GGA-PBEsol run on tetragonal Na₂HfTaO₆ in P4/mmm finished: elastic constant C33 = 412.6 GPa, elastic constant C44 = 55.60 GPa, Poisson's ratio (Hill average) = 0.281, longitudinal speed of sound in a polycrystal = 6.782 km/s, transverse speed of sound in a polycrystal = 3.744 km/s, elastic Debye temperature = 528.4 K
HSE06 hybrid DFT run on orthorhombic Li₃AuI₄ in Amm2 finished: mean electron effective mass = 0.26 m_e
GGA-PBEsol run on hexagonal SrAuBi in P6₃/mmc finished: volume = 29.0 Å³/atom; vs lab value: volume = 28.80 Å³/atom (diffraction)
DFT-LDA run on cubic Sn₃PbTe₄ in Pm3̄m, under an applied pressure of 3 GPa finished: volume = 29.0 Å³/atom
r2SCAN+rVV10 run on rhombohedral Pd₃In₂Sn₃ in R3̄m finished: density of states within about 0.2 eV of the Fermi level = 0.335 states/eV per atom
SCAN run on tetragonal K₂BaPtO₄ in I4̄m2 finished: formation energy = -1.66 eV/atom
r2SCAN+rVV10 run on hexagonal Hf₃Zr₃NiSb₂ in P6̄2m finished: formation energy = -0.67 eV/atom
optPBE-vdW run on Ta3Ru in P4/mmm, -0.75% biaxial strain in the (001) plane finished: volume = 17.0 Å³/atom
OFR2 run on monoclinic Ag₂CuIn₂ in C2/m, biaxially strained by +3% in the (010) plane finished: density of states within about 0.2 eV of the Fermi level = 0.316 states/eV per atom
PET-OMat-S (machine-learned potential) run on tetragonal NaAg₂GeSi in I4mm finished: formation energy = 0.02 eV/atom
HSE06 hybrid DFT run on triclinic SrAg₂GeS₂Se₂ in P1 finished: calculated smallest direct gap = 1.161 eV
GGA-PBEsol run on orthorhombic TaPtGe in Pnma finished: bulk modulus = 214 GPa